According to HSE06+BSE, HP1-silicon disulfide (uniaxial ε_[010] = +2.4%, ε⊥ = 0) has an exciton binding energy (lowest direct state) of 0.816 eV, an energy of the lowest optically active exciton of 4.000 eV and an index of refraction at 589 nm (excitons included) of 2.298.
At the hybrid DFT (HSE06) level, rhombohedral Mg₂Pb₅Se₂Te₅ in R3m shows a theoretical smallest direct gap of 0.908 eV.
According to PET-MAD-S 1.6 (machine-learned potential), tetragonal C₃NbVW in I4mm has a ΔEf of -0.34 eV per atom.
At the PET-OMAD-S (machine-learned potential) level, monoclinic Mg₄PbS₂Se₂Te in Cm shows a ΔEf of -1.07 eV per atom.
According to PET-OMAD-S (machine-learned potential), tetragonal AlCuSe₄Sn in I4̄ (remark: without LO-TO splitting) has an ω_max(Γ) of 345 cm⁻¹.
According to DFT (r2SCAN), tetragonal Cd₄MgTe₅ in I4̄ has a mean electronic dielectric constant ε∞ of 6.834 and a polarization-averaged long-wavelength refractive index of 2.614.
At the DFT (PBEsol) level, rhombohedral Mg₃MnSe₂Te₂ in R3m (remark: not the ground state) shows a lowest zone-center optical phonon frequency (negative if imaginary) of 27.58 cm⁻¹.
According to evGW0@r²SCAN, Co4P4SeS3 in R3 (-1.2% biaxial strain in the (10-10) plane) has a theoretical smallest direct gap of 1.804 eV.
According to PBEsol+D3(BJ), monoclinic BrClH₂O₂PbSr in Cm has a ΔEf of -1.73 eV per atom.
At the rev-vdW-DF2 level, GaAlO3 in R3m (at 1 GPa) shows a lattice parameter along the a axis of 3.103 angstrom, a c-axis lattice parameter of 17.83 angstrom, a crystallographic density Dx of 4.848 g/cm^3, a ⟨dNN⟩ of 1.908 angstrom, a shortest center-to-vertex distance in the Al coordination polyhedron of 1.985 angstrom and a maximum first-shell Al–neighbour separation r_max of 2.046 angstrom.
According to DFT (PBEsol), Cu2InAlTeSe3 in P1 (remark: doubtful: the gap is so narrow that the bands may be inverted) has an effective mass of electrons of 0.05 m_e.
According to SCAN, Al2O3 in R3m has an atomic volume of 9.0 Å³ per atom. As measured, Al2O3 (R-3c) has a volume of 8.48 Å³/atom (diffraction).
At the r²SCAN+rVV10 level, cubic FeRuSnZr in F4̄3m (uniaxial [110] strain of +2.4%) shows an atomic volume of 15.9 Å³ per atom.
According to PET-OMat-S (machine-learned potential), cubic BaInIrTi in F4̄3m has an atomic volume of 22.0 Å³ per atom.
At the DFT (r2SCAN) level, SbTeSe4 in P2/m shows an atomic volume of 27.1 Å³ per atom.
At the hybrid DFT (HSE06) level, orthorhombic BaCa₄Sb₄Sr₃ in Amm2 shows a ΔEf of -1.06 eV per atom.
According to MS2, FeSi2 in P4/mmm has a density of electronic states g(E) within roughly 0.2 eV on either side of the Fermi level of 0.384 states/eV per atom and a mean Fermi speed of 2.685 10⁵ m/s.
At the PET-OMAD-S (machine-learned potential) level, Ga2AlPAs2 in Cm (remark: without LO-TO splitting) shows an ω_max(Γ) of 409 cm⁻¹.
According to DFT (r2SCAN), CaZrIr2 in P4/mmm (remark: doubtful) has a density of electronic states g(E) within roughly 0.2 eV on either side of the Fermi level of 0.366 states/eV per atom and a mean Fermi speed of 5.635 10⁵ m/s.
According to DFT (r2SCAN), tetragonal Cu₂FeSn₄ in I4/mmm (remark: without LO-TO splitting) has an ω_max(Γ) of 179 cm⁻¹.
At the HISS+SOC level, tetragonal Cu₂HgSe₄Si in I4̄2m shows an atomic volume of 22.4 Å³ per atom.
According to optB88-vdW, orthorhombic Ba₄S₂SeTe in Pmmm has a lowest zone-center optical phonon frequency (negative if imaginary) of 45.05 cm⁻¹.
According to DFT (PBEsol), tetragonal CaMgS₂ in P4/mmm ((001) biaxial strain, ε = +3.6%) has an atomic volume of 21.2 Å³ per atom.
At the Stillinger-Weber (force field) level, trigonal Cd₃HgTe₆Zn₂ in P3m1 shows a GH of 18.95 GPa, a Young's modulus E in the Hill approximation of 50.07 GPa, an elastic stiffness constant C11 of 77.91 GPa, an elastic stiffness constant C12 of 35.69 GPa, an elastic stiffness constant C13 of 30.33 GPa and an elastic stiffness constant C33 of 71.78 GPa.
At the hybrid DFT (HSE06) level, tetragonal Hf₄Nb₄Ni₃Pd in I4mm shows a theoretical Eg of 0.00 eV.
At the DFT (r2SCAN) level, tetragonal CuGaMg₂Te₄ in I4̄2m shows a bulk modulus B0 of 45 GPa.
At the HSE06+D3(BJ) level, ScBr2Cl in P1 shows an atomic volume of 27.8 Å³ per atom.
According to r²SCANh, trigonal HfO₆Ti₂ in P3̄1m has a theoretical smallest direct gap of 4.235 eV.
At the DFT (r2SCAN) level, monoclinic CdHgMg₂Te₆Zn₂ in P2 ((001) biaxial strain, ε = +2.4%) shows a strain-induced change in total energy of 8.536 meV per atom and a mean in-plane stress σ∥ (positive = tensile) of 1.897 GPa.
At the DFT (PBEsol) level, monoclinic O₈Se₃Te in C2 shows an effective mass of electrons of 0.96 m_e.
According to DFT-LDA, cubic As₃SbSc₄ in Pm3̄m has an atomic volume of 20.4 Å³ per atom.
According to DFT (r2SCAN), MgSr2Al7 in P-4m2 (on the lattice of MgLa2Al7) has a phonon contribution to the basal-plane electrical resistivity at room temperature of 11.37 μΩ-cm, a phonon-induced electrical resistivity in the c direction at room temperature of 72.95 μΩ-cm, an electron-phonon coupling constant λ of 0.192 and an electronic mean free path at room temperature of 19.89 nm.